Calculated properties

zinc-blende AlAs (F-43m), at 2 GPa by HSE06@PBE => computed smallest direct gap 2.783 eV [lab value: AlAs (F-43m) at ambient pressure: smallest direct gap 3.02 eV (300 K)]
Al$_2$YTiO$_6$ (No. 164) by SevenNet-0 (machine-learned potential) => formation energy -3.04 eV per atom
AuAgLi$_2$ (No. 225) by r2SCAN => formation energy -0.38 eV per atom
CrCl$_3$, 2D slab by LDA => electron affinity 5.24 eV
PdPtNi6Si8 (Pm) by MACE-MPA-0 (machine-learned potential) (remark: without LO-TO splitting) => highest zone-center phonon frequency 388 cm⁻¹
Fe$_7$O$_8$ (No. 166), uniaxial strain ε = -3% along [0001] by PBEsol (remark: doubtful) => density of states within about 0.4 eV of the Fermi level 0.801 states/eV per atom, energy relative to the unstrained cell 3.976 meV/atom, uniaxial stress, positive in tension -3.812 GPa
VNbN$_2$ (No. 25), uniaxial strain ε = -1.5% along [100] by MACE-MPA-0 (machine-learned potential) => energy relative to the unstrained cell 2.968 meV/atom, uniaxial stress, positive in tension -6.546 GPa
Zr$_2$SrBaO$_6$ (No. 123), biaxially strained by -1% in the (001) plane by PBEsol => lattice constant a 4.120 Å, lattice constant c 8.363 Å, density 5.888 g/cm³, mean distance to the nearest neighbour 2.235 Å, shortest distance from Sr to its first shell of neighbours 2.894 Å, longest distance from Sr to its first shell of neighbours 2.913 Å
CdHg2S3 (Cm), -3% biaxial strain in the (100) plane by PBEsol => energy relative to the unstrained cell 13.60 meV/atom, mean in-plane stress, positive in tension -2.756 GPa
Sn3CdO4 (P4mm) by MACE-MPA-0 (machine-learned potential) (remark: doubtful: it includes the strain energy of another functional's geometry) => formation energy -1.26 eV per atom
GaInPAs (No. 160), biaxially strained by +0.75% in the (0001) plane by GFN1-xTB (tight binding) (remark: without LO-TO splitting) => highest zone-center phonon frequency 316 cm⁻¹
GaBSb$_2$ (No. 115) by TASK => hole mass (harmonic mean over directions) 0.099 m_e
WTaN$_2$ (No. 8), biaxially strained by +0.8% in the (001) plane by r2SCAN => density of states within about 0.4 eV of the Fermi level 0.394 states/eV per atom, energy relative to the unstrained cell 2.416 meV/atom, mean in-plane stress, positive in tension 4.073 GPa
Sn7GeO8 (Cm) by HSE06@PBE => computed smallest direct gap 2.411 eV
GaTe, 2D slab by PBEsol => computed band gap 1.47 eV
ordered CoGa$_{0.5}$Al$_{0.5}$ (No. 123), biaxially strained by -0.8% in the (100) plane by PET-MAD-S 1.6 (machine-learned potential) => lowest optical phonon at the zone centre (negative if imaginary) 200.8 cm⁻¹
ordered Si$_{0.5}$Sn$_{0.5}$ (No. 186), pressurized to 2 GPa by PBEsol => volume 26.1 Å³ per atom
HfO$_2$ (No. 136), in the TiO$_2$ lattice by HSE06 => computed band gap 5.78 eV [lab value: unstrained HfO2 (monoclinic, P21/c): band gap 5.7 eV]
Zr$_3$Si$_3$N$_8$ (No. 146) by PET-MAD-S 1.6 (machine-learned potential) => formation energy -1.32 eV per atom
TaN (No. 189) by LDA => volume 11.0 Å³ per atom [lab value: volume 11.34 Å³/atom (diffraction)]
NaC (No. 142) by PBEsol => volume 17.6 Å³ per atom [lab value: volume 18.29 Å³/atom (diffraction)]
Mo$_2$W$_2$ZrHf (No. 44) by PET-OMAD-S (machine-learned potential) => volume 17.9 Å³ per atom
wurtzite ZnSe (No. 186) by GW (G0W0 from PBE) => computed smallest direct gap 2.355 eV [lab value: band gap 2.8 eV (wurtzite, 0 K, direct)]
TeSe$_3$ (No. 123), uniaxial strain ε = +1.6% along [001] by r2SCAN+D3(BJ) (remark: doubtful) => mean Fermi velocity 12.33 10⁵ m/s, energy relative to the unstrained cell 1.193 meV/atom